DFT results

formula; space group; case; observed; method; remark; result
AuCu3Sn4; C2/m; (010) surface, 10.5 Å film; -; RPBE; -; work function φ 4.1 eV
Cd₈Se₃STe₄; P3m1, No. 156; -; -; Stillinger-Weber (force field); -; mean atomic volume 30 Å³ per atom
SnGe₂Si₃C₆; P6̄2m, No. 189; -; -; r2SCAN+rVV10; -; conduction-band effective mass 0.43 mₑ
NiCu₂; Immm, No. 71; (0 1 0)-oriented surface, 7.0 Å thick; -; r2SCAN meta-GGA; -; surface energy σ 2.1 J m-2
NbWC; P3m1, No. 156; -; -; MACE-MPA-0 (machine-learned potential); -; bulk modulus B 244 GPa
GaSe; P-6m2; -; band gap = 2.0 eV (300 K); HSE06@PBE; -; calculated E_g 1.5 eV
MoIr₃; Pm3̄m, No. 221; (1 1 1)-oriented surface, 11.1 Å thick; -; DFT (PBEsol); -; surface energy σ 2.6 J m-2
MgHg₃ZnTe₅; Imm2, No. 44; (1 0 0)-oriented surface, 6.8 Å thick; -; optB88-vdW; doubtful: it includes the strain energy of another functional's geometry; surface energy σ 0.3 J m-2
InGaPAs; P3m1, No. 156; neutral As_In center, cell size N_atoms = 36; -; HSE06 hybrid DFT; -; largest on-site spin moment 0.000 μB
Tl₄HF₃; -; 2D form; -; HSE03; -; calculated E_g 2.4 eV
Si₂CGe; Cm, No. 8; (0 1 0)-oriented surface, 5.2 Å thick; -; DFT (PBE); -; work function φ 4.5 eV
Cd₂HgS₂Se; Cm, No. 8; (0 1 0)-oriented surface, 4.1 Å thick; -; DFT (PBE); -; ionization energy 5.8 eV
Cr₂Mo₂FeCoB₄; P2/m, No. 10; -; -; DFT (PBE); -; "mass per unit volume 7.825 g/cm^3; mean distance to the closest neighbouring atom 2.077 Å; unit-cell edge length a 5.550 Å; b-axis lattice constant 3.115 Å; lattice parameter c 5.572 Å; conventional unit cell angle β 90.93 degrees"
CsBrF; I4/mmm; -; -; DFT-LDA; doubtful: it includes the strain energy of another functional's geometry; ΔE_f -2.1 eV per atom
MoFe; Cmme, No. 67; (0 1 0)-oriented surface, 8.3 Å thick; -; DFT (PBEsol); -; "mean distance to the closest neighbouring atom 2.501 Å; slab thickness between the outermost nuclei 6.296 Å; shortest nearest-neighbor distance 2.418 Å"
SnSiGe₂; R3m, No. 160; neutral Ge_Si center (site 1 of 2), pure-element reservoirs, 32-atom supercell; -; r2SCAN meta-GGA; doubtful: it includes the strain energy of another functional's geometry; formation energy -0.1 eV
MoSSe; P3̄m1, No. 164; 2D form, 4 layers thick; -; HSE06@PBE; -; calculated direct band gap 2.216 eV
BiSbS₃; Cm, No. 8; 2D form, 2 layers thick; -; DFT-LDA; doubtful; electron affinity (EA) 5.6 eV
RuRhAl₂; Pm, No. 6; neutral v_Ru center (site 1 of 3), pure-element reservoirs, 24-atom supercell; -; DFT (PBE); -; formation energy 1.3 eV
rutile MnF₂; -; (0 0 1)-oriented surface, 8.3 Å thick; -; DFT (PBEsol); not the ground state; net magnetic moment μ 1.7 μB per atom
In4GaP2Sb3; Cm; -; -; SCAN; doubtful: it includes the strain energy of another functional's geometry; mixing energy relative to In₅P₂Sb₃ and Ga₅P₂Sb₃ in the Imm2 structure 19.15 meV atom⁻¹
MnNiAl₂; P4/mmm, No. 123; neutral v_Al center, pure-element reservoirs, 32-atom supercell; -; MACE-MPA-0 (machine-learned potential); -; formation energy 2.6 eV
TiSnS4; P-3m1; Bi substituting for S (next to 3 Ti), under -1.2% of biaxial strain in the (0001) plane, 1 in 16; -; r2SCAN+rVV10; doubtful; "net spin magnetic moment per cell 0.000 μB; largest on-site spin moment 0.000 μB"
InGa₅Al₂P₆Sb₂; Fmm2, No. 42; -; -; SCAN; doubtful: it includes the strain energy of another functional's geometry; mixing energy relative to Ga₃AlP₃Sb and In₃AlP₃Sb in the Pmm2 structure 1.581 meV atom⁻¹